Calculated properties

Task: estimate the vdW-DF3-opt2 result for RbIrTe2 (P6_3/mmc).
Answer: volume 29.4 Å³ per atom

Q: What does SCAN0 give for CaZnOS (P63mc) (+1.5% uniaxial strain along [11-20])?
A: The calculated band gap is 5.00 eV.
When unstrained CaZnOS (P63mc) is measured, the band gap is 4.27 eV (powder, diffuse reflectance).

Q: What does PBEsol give for ScGa2AlN4 (P2/m)?
A: The formation energy is -0.90 eV per atom.

Task: estimate the PET-OMAD-S (machine-learned potential) result for HfC2 (P6/mmm).
Answer: formation energy 0.63 eV per atom